First-principles data

crystal  symmetry  system  theory  remark  EA [eV]  measured
titanium platinum nickel germanide (Ti₂PtNiGe₂)  R3m, No. 160  (11-20) face, 8.1 Å slab  LDA  -  4.37  -
magnesium zinc sulfide (MgZn₂S₃)  -  (010) film, approximately 12 Å thick, {110} in cubic notation  revPBE+D3(BJ)  -  3.02  -
AsMg₂Na₂Sb  Pmma, No. 51  (110) face, 6.7 Å slab  PBEsol  -  3.65  -
antifluorite dilithium selenide  -  (110) face, 8.5 Å slab  PBE  -  2.10  -
tungsten disulphide (WS₂)  P6₃/mmc, No. 194  sheet, 4-layer slab  LDA  -  4.31  WS2 (R3m): electron affinity 3.62 eV (film, 1 layer, inverse photoemission with UPS)
cadmium zinc sulfide (CdZn₄S₅)  I-4m2, No. 119  (100) face, 3.9 Å slab  LDA  -  3.56  -
magnesium telluride (MgTe)  -  (001) film, ca. 12 Å thick  PBEsol  -  4.37  -
SrCaTi2O6  I-42m  (100) surface, 10.8 Å film  PBEsol  -  3.69  -
yttrium orthoniobate (YNbO₄)  P2₁, No. 4  (100) face, 15.6 Å slab  PBEsol  -  4.10  -
CdI2-type tin(IV) selenide  -  sheet, 1-layer  PBE+D3(BJ)  -  5.20  SnSe2 (P-3m1): electron affinity 5.18 eV (n-type)
1T-SSeSn  -  sheet, 3-layer slab  revPBE+D3(BJ)  doubtful  4.89  -
scandium indium aluminum nitride (Sc₂InAl₂N₅)  C2/m, No. 12  (100) face, 13.2 Å slab  PBEsol  -  3.60  -
magnesium zinc oxide (MgZnO₂)  -  (110) film, t_film ≈ 8 Å, surface ∥ parent {100}_cubic, outermost Zn → Sn  HSE06@PBE  -  2.56  -
indium gallium aluminum phosphide (In₂GaAlP₄)  P3m1, No. 156  (11-20) face, 10.1 Å slab  LDA  -  4.08  -
hafnium zirconate (HfZrO₄)  P2₁/c, No. 14  (001) face, 5.4 Å slab  PBEsol  -  3.16  -
AsS₂Sb₂  C2/m, No. 12  (110) face, 7.3 Å slab  revPBE+D3(BJ)  -  4.16  -
PbSnSSe  R3m  (11-20) surface, 4.2 Å film  HSE06@PBE  -  3.20  -
2H-tin(IV) sulfide  P-3m1, No. 164  sheet, 4-layer slab  r2SCAN+rVV10  -  5.22  SnS2 (P-3m1): electron affinity 4.24 eV
aluminium antimonide (AlSb)  -  (11-20) film, thickness ≈ 11 Å, As substituted for the outermost Sb  LAK  -  3.75  -
Al₂AsP  R3m, No. 160  (11-20) face, 9.9 Å slab  PBEsol  -  4.73  -
beta-trisilicon tetranitride  -  (0001) face, 4.4 Å slab  r²SCAN  -  4.31  Si3N4 (amorphous): electron affinity 2.1 eV
B₂MgS₆Sr₂  C2/m, No. 12  (100) face, 9.7 Å slab  HSE06@PBE  -  2.40  -
germanium oxide (GeO₂)  -  (101) film, ca. 7 Å thick  LDA  -  5.42  -
3R-molybdenum(IV) selenide  -  sheet, 4-layer slab  HSE06@PBE  doubtful  3.62  -